Calculated properties

| crystal | symmetry | system | experiment | method | remark | result |
|---|---|---|---|---|---|---|
| rhombohedral Ac2ClFH2I2 | No. 160 | 1 + 1 superlattice | - | rVV10 | - | hole mass (harmonic mean over directions) 1.642 m_e; shear modulus (Hill average) 15.61 GPa; Young's modulus (Hill average) 40.72 GPa; elastic constant C11 87.21 GPa; elastic constant C12 25.58 GPa; elastic constant C13 18.14 GPa |
| monoclinic PRuS | No. 14 | - | - | mBJ | - | hole mass (harmonic mean over directions) 0.761 m_e |
| monoclinic Ba2MgSe4Sr | No. 10 | - | - | HSE06 | - | hole mass (harmonic mean over directions) 0.461 m_e |
| monoclinic S2Se2SrY2 | No. 3 | 2 + 2 superlattice | - | WC | - | hole mass (harmonic mean over directions) 0.631 m_e |
| tetragonal MgS2Se2Sr3 | No. 99 | 2 + 2 superlattice | - | PBEsol | - | hole mass (harmonic mean over directions) 0.438 m_e; highest zone-centre vibration of the computed cell 333.1 cm⁻¹ |
| SrLiCuO2 | Imma | 1 + 1 superlattice | - | PBEsol | - | hole mass (harmonic mean over directions) 0.794 m_e |
| BaCaZn2Bi2H2 | Pm | 1 + 1 superlattice | - | r²SCAN | - | hole mass (harmonic mean over directions) 0.107 m_e |
| triclinic ordered CsTe0.5Se0.5S2 | No. 1 | - | - | r²SCAN | doubtful | hole mass (harmonic mean over directions) 0.968 m_e |
| hexagonal AuLaO2 | No. 194 | - | - | r²SCAN | doubtful | hole mass (harmonic mean over directions) 1.417 m_e |
| delafossite copper(I) gallium oxide | - | - | - | PBEsol+U | - | hole mass (harmonic mean over directions) 1.871 m_e |
| Sc3InS6 | R3 | - | - | r²SCAN | - | hole mass (harmonic mean over directions) 0.537 m_e |
| Ca2LaScCu2Se6 | P-1 | 2 + 2 superlattice | - | r²SCAN | doubtful | hole mass (harmonic mean over directions) 0.906 m_e |
| CuC2N3 | Cmcm | - | - | EV93 | doubtful | hole mass (harmonic mean over directions) 1.109 m_e |
| Mg2Cd2Hg2S4TeSe | Cm | 2 + 2 superlattice | - | r²SCAN | - | hole mass (harmonic mean over directions) 0.352 m_e |
| Pb3SnSe2Te2 | Cm | - | - | PBEsol | doubtful: the gap is so narrow that the bands may be inverted | hole mass (harmonic mean over directions) 0.082 m_e |
| cubic AlBe4Co | No. 216 | - | - | r²SCAN | - | hole mass (harmonic mean over directions) 0.339 m_e; median energy of the optical transitions 2.406 eV |
| wurtzite zinc monosulfide | - | - | hole mass 1.4 m_e (along c, top) | r2SCAN+rVV10 | - | hole mass (harmonic mean over directions) 0.491 m_e |
| tetragonal Sc2Te3 (scandium sesquitelluride) | No. 109 | - | - | HSE06 | doubtful | hole mass (harmonic mean over directions) 1.411 m_e |
| wolframite-type magnesium wolframate | - | - | - | r2SCAN+rVV10 | doubtful | hole mass (harmonic mean over directions) 3.553 m_e |
| orthorhombic ordered Li0.5Na0.5Ta0.5Nb0.5Se3 | No. 38 | 2 + 2 superlattice | - | AM05 | - | hole mass (harmonic mean over directions) 0.819 m_e |
| tetragonal ordered Sn0.5Ge0.5S2 | No. 82 | 1 + 1 superlattice | - | GLLB-SC | - | hole mass (harmonic mean over directions) 0.748 m_e |
| LiBaCaCuO4 | Pmmm | 1 + 1 superlattice | - | PBEsol | - | hole mass (harmonic mean over directions) 0.976 m_e |
| orthorhombic ordered CsAuTe0.5Se0.5 | No. 38 | 1 + 1 superlattice | - | r²SCAN | - | hole mass (harmonic mean over directions) 0.753 m_e |
| orthorhombic GaLaSe2 | No. 31 | - | - | LDA+SOC | - | hole mass (harmonic mean over directions) 0.359 m_e |